DFT results

At the PBEsol level, a (11-20) slab of 15R-ZnS (slab thickness = 5.7 Å) shows an ionization energy of 6.1 eV. When ZnS (phase not stated) is measured, the ionisation energy is 7.5 eV. According to PBEsol, the Ni-Ru-Al compound Ni3RuAl4 in No. 229 has a volume of 12 Å³ per atom. According to PBEsol, the (11-20) surface of LaAlH6 in R-3m (6.4 Å film) has a surface energy of 0.5 J/m². According to r2SCAN+D3(BJ), a neutral tellurium vacancy (site 2 of 4) in Sb2SeTe2 in No. 1 (cell size N_atoms = 30) has a calculated widest gap near the Fermi level of 0.422 eV and a calculated gap between filled and empty levels of 0.422 eV. In the lab, undoped Sb2SeTe2 (R-3m) shows a band gap of 0.34 eV (296 K, optical transmission). At the r2SCAN+rVV10 level, an isolated sheet of orthorhombic GeS in No. 62 (2-layer) shows an ionization energy of 5.1 eV. As measured, GeS (orthorhombic (GeS-type, Pnma)) has an ionisation energy of 5.7 eV (photoemission). At the PBEsol level, a neutral tellurium vacancy (site 4 of 4) in BiSbSeTe2 in No. 1 (30-atom simulation cell, with respect to the elemental phases) shows a formation energy of 1.6 eV. According to PBE, a (100) slab of B19 IrMo (slab thickness = 13.4 Å) has a surface energy of 2.5 J/m². According to r2SCAN, the (010) surface of In2BrI in Amm2 (11.6 Å film) (remark: doubtful: it includes the strain energy of another functional's geometry) has a surface energy of 0.1 J/m².